DFT results

According to rMS-RPBEl, orthorhombic Zr$_{4}$RhCu in Cmmm has a volume of 19 Å³ per atom.

At the TM level, hexagonal Mg$_{3}$PtAl$_{3}$Si$_{2}$ in P$\bar{6}$2m shows a volume of 17 Å³ per atom.

According to r2SCAN, o-HfO$_{2}$ in Pca2$_{1}$ (uniaxial strain ε = -1% along [010]) has a lattice constant a of 5.239 Å, a lattice constant b of 4.958 Å, a lattice constant c of 5.049 Å, a density of 10.66 g/cm³, a mean distance to the nearest neighbour of 2.047 Å and a shortest distance from Hf to its first shell of neighbours of 2.018 Å. Measurements on unstrained HfO2 (phase not stated) find a density of 10.2 g/cm³.

At the r2SCAN level, cubic Fr$_{2}$BaSrF$_{6}$ in Fm$\bar{3}$m (under biaxial strain of -1% in the (111) plane) (remark: without LO-TO splitting) shows a top optical phonon of 435 cm⁻¹.

According to r2SCAN-L, orthorhombic Ca$_{2}$GaSi in Amm2 has a density of states within about 0.2 eV of the Fermi level of 0.306 states/eV per atom and a mean Fermi velocity of 4.272 10⁵ m/s.

At the LDA level, Al6P4AsSb in P3m1 shows a calculated smallest direct gap of 0.324 eV.

According to r2SCAN+D4, tetragonal KO$_{8}$ in I4mm has an energy of formation of -0.2 eV per atom.

At the optB88-vdW level, tetragonal BaZrPt in P4/nmm shows a volume of 29 Å³ per atom.

According to PBEsol, Cl₆CsNa₂Rh in R3̄ has a shear modulus (Hill average) of 6.75 GPa, a Young's modulus (Hill average) of 17.49 GPa, an elastic constant C11 of 29.88 GPa, an elastic constant C12 of 11.42 GPa and an elastic constant C13 of 7.24 GPa.

According to HISS+SOC, monoclinic MgBi$_{2}$O$_{6}$ in C2/m has a calculated smallest direct gap of 2.676 eV. Measurements on MgBi2O6 (trirutile, P42/mnm) find a band gap of 1.61 eV.

At the PBEsol level, monoclinic ordered CSi$_{0.5}$Ge$_{1.5}$ in Cm shows a lowest optical phonon at the zone centre (negative if imaginary) of 86.08 cm⁻¹.

At the DD-RSH-CAM level, monoclinic Ca$_{4}$PCl$_{5}$ in C2/m shows a calculated band gap of 4.0 eV.

At the PBEsol level, tetragonal MgScZr in P4/nmm shows a resistivity times mean free path, ρλ (in the basal plane) of 13.91 10⁻¹⁶ Ω m², a resistivity times mean free path, ρλ (along c) of 40.65 10⁻¹⁶ Ω m², a Poisson's ratio (Hill average) of 0.262, a longitudinal speed of sound in a polycrystal of 5.165 km/s, a transverse speed of sound in a polycrystal of 2.935 km/s and an elastic Debye temperature of 343.7 K.

At the PBEsol level, Sc2MoZn in P4/mmm shows a bulk modulus of 94 GPa.

According to optB88-vdW, HgZnS2 in Pna21 (+1% biaxial strain in the (001) plane) has a calculated smallest direct gap of 0.685 eV.

At the r2SCAN level, orthorhombic BeHf in Cmcm shows a volume of 16 Å³ per atom.

At the HSE06 level, orthorhombic InP in Cmc2$_{1}$ shows a volume of 26 Å³ per atom. In the lab, InP (F-43m) shows a volume of 25.41 Å³/atom (diffraction).

At the optB86b-vdW level, trigonal HfTi$_{2}$C$_{2}$N in P3m1 shows a density of states within about 0.2 eV of the Fermi level of 0.224 states/eV per atom.

According to HSE06, trigonal ordered Mg$_{0.25}$Cd$_{0.75}$Te in P3m1 has a calculated smallest direct gap of 1.839 eV.

At the TM level, rhombohedral CdSnCl$_{6}$ in R$\bar{3}$ shows a volume of 24 Å³ per atom.

According to LMBJ, rhombohedral Ga$_{2}$In$_{2}$AlN$_{5}$ in R$\bar{3}$m has a mean electron mass of 0.21 electron masses.

According to LDA, monoclinic TaRh in P2/m (remark: doubtful: it includes the strain energy of another functional's geometry) has an energy relative to the P4/mmm structure of 23.98 meV/atom.

According to AM05+SOC, CsCl-type AuMg (under biaxial strain of +2.25% in the (001) plane) (remark: without LO-TO splitting) has a top optical phonon of 207 cm⁻¹.

At the DD-r2SCANH level, zinc-blende BeSe in F-43m (-1.5% biaxial strain in the (001) plane) shows a calculated band gap of 3.8 eV. In the lab, unstrained BeSe (F-43m) shows a band gap of 4.2 eV.

At the r2SCAN+D4 level, rhombohedral Hg$_{2}$Mg$_{3}$S$_{4}$Se in R3m shows a volume of 24 Å³ per atom.

According to r2SCAN, orthorhombic LaPd$_{2}$Au$_{2}$Ag in Imm2 has a lattice constant a of 5.455 Å, a lattice constant b of 5.541 Å, a lattice constant c of 7.701 Å, a density of 12.18 g/cm³, a mean distance to the nearest neighbour of 2.870 Å and a mean distance from Au to its 6 nearest neighbours of 2.733 Å.

According to PBEsol+DMFT, Mn2Fe2HfZrSi4 in C222 (+5.4% shear strain between [010] and [001]) has a largest lasting moment of a d shell in the paramagnet of 2.504 μB and a largest instantaneous moment of a d shell of 2.904 μB.

According to PBEsol, Cd3Cu3S2Se4 in P-3m1 has a volume of 18 Å³ per atom.

According to SOGGA, Nb3P2 in P4/mbm has an energy of formation of -0.9 eV per atom.

According to optB88-vdW, Zr2As in P-62m (on the lattice of Ti2As) (remark: doubtful: the average over energy may be far from the value at the Fermi level itself, and can even change the other way) has a density of states within about 0.2 eV of the Fermi level of 0.678 states/eV per atom.

At the PBEsol level, double perovskite Ba$_{2}$ScTaO$_{6}$ in Fm$\bar{3}$m shows a volume of 14 Å³ per atom.

At the PBEsol level, tetragonal Sr$_{2}$ZnAl$_{7}$ in P$\bar{4}$m2 shows a lowest optical phonon at the zone centre (negative if imaginary) of 57.26 cm⁻¹, a resistivity from phonons at 300 K (in the basal plane) of 13.72 μΩ cm, an electron-phonon coupling constant λ of 0.281 and an electrons' mean free path at 300 K of 12.67 nm.